In experiments on CuInSe2 (I-42d), the volume is 24.30 Å³/atom (293 K, diffraction). chalcopyrite CuInSe2 (space group I-42d) was studied in r2SCAN meta-GGA, where its volume per atom equals 24.6 Å^3/atom. Nb3CuAu2Zn6 (space group Cmmm) was studied in HISS+SOC, where its volume per atom equals 15.4 Å^3/atom. Ni3Si (space group Pm-3m) was studied in DFT-LDA, where its volume per atom equals 10.1 Å^3/atom. Ga4N3As (space group P3m1) (-1.5% uniaxial strain along [1-100]) was studied in r2SCAN+SOC, where its volume per atom equals 13.7 Å^3/atom.